Computed values

Crystal; Space group; Case; Method; Remark; Result; expt.
In; I4/mmm; (001) surface, 6.5 Å film; PBE+D3(BJ); -; vacuum work function 4.08 eV; In (I4/mmm): work function = 4.09 eV (polycrystal, photoelectric effect)
CsCl-type RuAl; -; neutral Ru antisite on the Al site, cell size N_atoms = 32; DFT (PBEsol); -; "average outward movement of the atoms coordinating the defect site -0.004 Å; greatest distance moved by any host atom 0.018 Å"; -
Ir3Pt; #59; -; revPBE; -; electronic DOS in a window of about ±0.4 eV centered on the Fermi energy 1.073 states/eV per atom; -
Sc3In2N5; Immm; (010) surface, 4.6 Å film; DFT (PBEsol); -; "mean nearest-neighbour (NN) spacing 2.199 Å; height difference between the highest and lowest nuclei in the film 2.377 Å; shortest nearest-neighbor distance 2.141 Å"; -
MgZn4SSe4; #8; substitutional I on the Se site (site 3 of 4), site fraction 1/12; DFT (PBE); -; "lattice constant a 7.111 Å; lattice constant b 4.102 Å; length of lattice vector c 16.87 Å; average distance from the impurity site to the 4 nearest atoms 2.907 Å; relative change in volume per atom 3.602 %"; -
MoC(110) slab; #216; film thickness 11.5 Å; DFT (PBEsol); -; electronic DOS in a window of about ±0.2 eV centered on the Fermi energy 0.540 states/eV per atom; -
AlInGa2S6; #146; -; DFT (PBE); -; formation energy from the elements -0.62 eV per atom; -
TiPt3Si4; Pm; Ge substituting for Si (site 2 of 4), 1 in 16; WC; doubtful: it includes the strain energy of another functional's geometry; ΔE_sub 0.35 eV; -
Au(110) slab; #229; film thickness 9.2 Å; MACE-MPA-0 (machine-learned potential); -; γ_surf 0.73 J m⁻²; Au (Fm-3m): mean surface energy = 1.39 J/m² (at the melting point)
Ag4GeCS6; #8; -; DFT (PBE); -; "lattice constant a 7.005 Å; lattice constant b 11.81 Å; length of lattice vector c 7.047 Å; mass per unit volume 4.042 g/cm3; mean nearest-neighbour (NN) spacing 2.134 Å; cell angle beta (conventional cell) 93.55 deg"; -
LaAgO2; #166; neutral O self-interstitial, cell size N_atoms = 28; DFT (PBE); -; greatest distance moved by any host atom 0.205 Å; -
wurtzite GaP; P63mc; (10-10) surface, 6.7 Å film; revPBE; -; calculated Eg 1.67 eV; GaP (P63mc): band gap = 2.19 eV (nanostructure, film, 10 K, photoluminescence excitation)
Pb2SSe(11-20) slab; #166; film thickness 8.5 Å; MACE-MPA-0 (machine-learned potential); -; γ_surf 0.21 J m⁻²; -
NiSbSe; P213; (001) surface, 12.1 Å film; DFT (PBE); -; electronic DOS in a window of about ±0.2 eV centered on the Fermi energy 0.465 states/eV per atom; -
3C-SiC; F-43m; -; r²SCAN+D4; -; calculated Eg 1.73 eV; band gap = 2.4 eV (3C, indirect, low temperature)
TiNbO4; Cmmm; (100) surface, 13.2 Å film; vdW-DF; doubtful: it includes the strain energy of another functional's geometry; γ_surf 0.59 J m⁻²; -
HfZr3O8; P-4m2; In substituting for Hf, 1 in 4; DFT (PBEsol); doubtful; "total spin moment per cell 0.002 μB; maximum atom-resolved spin moment 0.000 μB"; -
Pb3Cd2Te5(100) slab; #12; film thickness 19.2 Å; DFT (PBEsol); -; EA 4.47 eV; -
CdHgTe2; #115; substitutional Sb on the Te site, site fraction 1/16; rev-vdW-DF2; -; ΔE_sub 1.08 eV; -
In4GaAs5; #160; substitutional P on the As site (site 3 of 5), site fraction 1/20; DFT (PBEsol); -; "lattice constant a 4.243 Å; length of lattice vector c 51.98 Å; average distance from the impurity site to the 4 nearest atoms 2.512 Å; relative change in volume per atom -0.525 %"; -
Ba4I7Cl; #6; -; r2SCAN meta-GGA; -; ε(0) 10.8; -
Mn2CoPtNi12; #139; -; r2SCAN meta-GGA; -; formation energy from the elements -0.11 eV per atom; -
Hf3S4Se2; #12; two-dimensional crystal, layer count 2; PBE+D3(BJ); -; hole effective mass (harmonic mean over directions) 0.218 mₑ; -
ZrNCl; #166; two-dimensional crystal, layer count 2; DFT-LDA; -; EA 5.05 eV; -